Calculated properties

formula, space group, case, theory, remark, result, observed
Al₃SbAs₂, No. 156, +6.75% shear strain between [11-20] and [1-100], PBEsol, -, calculated band gap 0.23 eV, -
Ni2GeSi, P21, -, MACE-MPA-0 (machine-learned potential), -, bulk modulus 157 GPa, -
calcium hydride, No. 136, at 16 GPa, GW (G0W0@PBEsol), -, calculated band gap 3.18 eV, -
ZrTaSi₂, No. 26, -, r2SCAN, -, formation energy -0.69 eV per atom, -
CsCl-type SiRu, Pm-3m, on the lattice of AlRu, PBE, -, density of states within about 0.2 eV of the Fermi level 0.154 states/eV per atom, -
Zn5Se2Te3, R3m, -, PET-OMAD-S (machine-learned potential), -, volume 25.7 Å³ per atom, -
iron platinum, No. 187, -, rVV10, -, magnetic moment 1.56 μB per atom, "FePt (L1_0, P4/mmm): saturation moment per atom 1.7 μB (approximate value, magnetometry)"
ZrN, P63/mmc, -0.5% biaxial strain in the (0001) plane, CHGNet 0.3.0 (machine-learned potential), -, "energy relative to the unstrained cell 0.879 meV/atom; mean in-plane stress, positive in tension -2.131 GPa", -
anatase TiO2, I41/amd, +1% biaxial strain in the (001) plane, GW (G0W0@PBE), -, calculated smallest direct gap 3.861 eV, "unstrained TiO2 (anatase, I41/amd): smallest direct gap 3.98 eV (experiment quoted from earlier work)"
CdNiO₂, No. 227, -, MACE-MPA-0 (machine-learned potential), -, shear modulus (Hill average) 80.44 GPa; Young's modulus (Hill average) 209.0 GPa; elastic constant C11 281.0 GPa; elastic constant C12 119.8 GPa; elastic constant C44 80.36 GPa; Poisson's ratio (Hill average) 0.299, -
Mg2ZrTiO6, R3, -, PBEsol, doubtful, hole mass (harmonic mean over directions) 1.188 m_e, -
Ga₅SbAs₆, No. 25, -, revPBE+D3, doubtful: it includes the strain energy of another functional's geometry, formation energy -0.20 eV per atom, -